Simulation summary

CaPtBr6 [R-3]
functional: HSE
calculated direct gap Eg,dir: 2.494 eV

sodium gold titanium sulfide (NaAu3TiS4) [P-43m, no. 215]
functional: M08-SO
calculated direct gap Eg,dir: 3.896 eV

chalcopyrite AgAlSe2
functional: HISS
calculated direct gap Eg,dir: 2.787 eV
lab value: band gap = 2.55 eV (chalcopyrite)

scandium gallium nitride (Sc6GaN7) [R-3, no. 148]
functional: evGW0@r2SCAN
calculated direct gap Eg,dir: 2.584 eV

Ga7As6Bi [I-4m2]
functional: HISS
calculated direct gap Eg,dir: 0.766 eV

Cs3RbAg2Bi2 [Pm]
functional: HSE
calculated direct gap Eg,dir: 1.229 eV

HfSTe [P3m1, no. 156]
functional: TASK
calculated direct gap Eg,dir: 1.184 eV

Ga3P2Sb [I-4m2, no. 119], ε_biax = +2.4% in the (001) plane
functional: HSE03
calculated direct gap Eg,dir: 0.963 eV
lab value: Ga3P2Sb (alloy, F-43m): band gap = 1.7 eV (film, spectroscopic ellipsometry)

strontium gallium niobium oxide (Sr2GaNbO6) [I4/m, no. 87]
functional: WC
calculated direct gap Eg,dir: 3.530 eV
lab value: band gap = 3.8 eV (powder, diffuse reflectance)

cubic CdTe, +1.6% [110] uniaxial strain
functional: MS2
calculated direct gap Eg,dir: 0.953 eV
lab value: unstrained CdTe (cubic, F-43m): band gap = 1.45 eV

SnGeSi6 [Amm2]
functional: HSE12s
calculated direct gap Eg,dir: 0.929 eV

Zn4Se3Te [P3m1]
functional: HSE
calculated direct gap Eg,dir: 1.526 eV